At the r2SCAN meta-GGA level, orthorhombic ZnLaP [Cmcm, no. 63] shows a lattice constant a of 4.058 Å, a lattice constant b of 7.024 Å, a lattice constant c of 8.806 Å, a density of 6.225 g/cm³, a mean distance to the nearest neighbour of 2.632 Å and a mean distance from P to its 3 nearest neighbours of 2.342 Å.
According to r2SCAN meta-GGA, AuGeP [R3m] has a lattice constant a of 3.596 Å, a lattice constant c of 17.49 Å, a density of 7.646 g/cm³ and a mean distance to the nearest neighbour of 2.333 Å.
According to r2SCAN meta-GGA, ZnSe [P3m1] (+2% biaxial strain in the (0001) plane) has a lattice constant a of 4.083 Å, a lattice constant c of 25.92 Å, a density of 5.125 g/cm³, a mean distance to the nearest neighbour of 2.460 Å, a shortest distance from Se to its first shell of neighbours of 2.457 Å and a longest distance from Se to its first shell of neighbours of 2.484 Å. In the lab, unstrained ZnSe (F-43m) shows a density of 5.26 g/cm³ (theoretical density).
According to r²SCAN+D3(BJ), orthorhombic CuSiSO2 [Pmc2_1, no. 26] (at a pressure of 1 GPa) has a lattice constant a of 2.906 Å, a density of 3.783 g/cm³, a mean distance to the nearest neighbour of 1.802 Å, a shortest distance from O to its first shell of neighbours of 1.599 Å, a longest distance from O to its first shell of neighbours of 1.661 Å and a change in volume of -2.925 %.
At the HSE06 hybrid DFT level, tetragonal Al2Ga2In3As7 [I-4m2, no. 119] shows a lattice constant a of 4.140 Å, a lattice constant c of 41.18 Å, a density of 5.000 g/cm³ and a mean distance to the nearest neighbour of 2.518 Å.
According to r2SCAN meta-GGA, MoSi2-type Ti2Pd [I4/mmm] (-0.75% biaxial strain in the (110) plane) has a lattice constant a of 3.103 Å, a lattice constant c of 9.847 Å, a density of 7.082 g/cm³, a mean distance to the nearest neighbour of 2.712 Å, a shortest distance from Pd to its first shell of neighbours of 2.712 Å and a longest distance from Pd to its first shell of neighbours of 2.738 Å. Experimentally, unstrained Ti2Pd (C11b, I4/mmm) has a = 3.09, c = 10.04 Å.
According to r2SCAN meta-GGA, cubic Rh7Ti [Fm-3m, no. 225] has a lattice constant a of 7.617 Å, a density of 11.55 g/cm³ and a mean distance to the nearest neighbour of 2.693 Å.
At the r2SCAN meta-GGA level, triclinic GaAg2BSSe3 [P1, no. 1] ((001) biaxial strain, ε = +1%) shows a lattice constant a of 5.787 Å, a lattice constant b of 5.967 Å, a lattice constant c of 6.409 Å, a density of 5.559 g/cm³, a mean distance to the nearest neighbour of 2.191 Å and a shortest distance from Ag to its first shell of neighbours of 2.493 Å.
According to GGA-PBEsol, tetragonal PdCoNb4Ti6 [I4/mmm, no. 139] ((110) biaxial strain, ε = +0.5%) has a lattice constant a of 4.416 Å, a lattice constant c of 19.53 Å, a density of 7.188 g/cm³, a mean distance to the nearest neighbour of 2.721 Å, a shortest distance from Pd to its first shell of neighbours of 2.671 Å and a longest distance from Pd to its first shell of neighbours of 2.671 Å.
According to GGA-PBEsol, orthorhombic Ag3Au [Fmmm, no. 69] has a lattice constant a of 5.743 Å, a lattice constant b of 5.755 Å, a lattice constant c of 8.091 Å, a density of 12.93 g/cm³, a mean distance to the nearest neighbour of 2.868 Å and a mean distance from Ag to its 12 nearest neighbours of 2.870 Å.
According to r2SCAN meta-GGA, CdSb-type ZnAs (at a pressure of 4 GPa) has a lattice constant a of 5.576 Å, a lattice constant b of 7.142 Å, a lattice constant c of 7.428 Å, a density of 6.301 g/cm³, a mean distance to the nearest neighbour of 2.419 Å and a shortest distance from As to its first shell of neighbours of 2.408 Å. Experimentally, ZnAs (Pbca) has a = 5.673, b = 7.275, c = 7.557 Å (300 K, diffraction, on the paper's own axes).
According to r2SCAN meta-GGA, wurtzite InSb ((0001) biaxial strain, ε = -1.5%) has a lattice constant a of 4.555 Å, a lattice constant c of 7.666 Å, a density of 5.704 g/cm³, a mean distance to the nearest neighbour of 2.811 Å, a shortest distance from In to its first shell of neighbours of 2.811 Å and a longest distance from In to its first shell of neighbours of 2.839 Å. When InSb (P63mc) is measured, a = 4.571, c = 7.522 Å (nanostructure, X-ray diffraction). When unstrained InSb (cubic, F-43m) is measured, the density is 5.775 g/cm³ (300 K).
According to GGA-PBEsol, rocksalt SnSe (-4.5% strain applied along the [111] axis) has a lattice constant a of 5.919 Å, a density of 6.349 g/cm³, a mean distance to the nearest neighbour of 2.959 Å, a shortest distance from Se to its first shell of neighbours of 2.959 Å, a longest distance from Se to its first shell of neighbours of 2.959 Å and a mean transverse strain of 1.643 %. In experiments on unstrained SnSe (NaCl type, Fm-3m), a = 5.99 Å (298 K). In experiments on unstrained SnSe (orthorhombic, Pnma), the density is 6.179 g/cm³ (300 K).
At the HSE06 hybrid DFT level, rhombohedral K5H4F [R-3m, no. 166] shows a lattice constant a of 3.957 Å, a lattice constant c of 48.54 Å, a density of 1.654 g/cm³, a mean distance to the nearest neighbour of 2.791 Å, a shortest distance from K to its first shell of neighbours of 2.733 Å and a longest distance from K to its first shell of neighbours of 2.818 Å.
At the GGA-PBEsol level, Mg4CdZnO6 [P2/m] shows a lattice constant a of 5.286 Å, a lattice constant b of 3.042 Å, a lattice constant c of 7.500 Å, a density of 5.108 g/cm³, a mean distance to the nearest neighbour of 2.117 Å and a β of the conventional cell of 90.10 °.
At the HSE06 hybrid DFT level, orthorhombic Ga3InPSb2As [Pmm2, no. 25] (-1% strain applied along the [001] axis) shows a lattice constant a of 4.238 Å, a lattice constant b of 8.431 Å, a lattice constant c of 5.914 Å, a density of 5.291 g/cm³, a mean distance to the nearest neighbour of 2.512 Å and a shortest distance from P to its first shell of neighbours of 2.426 Å.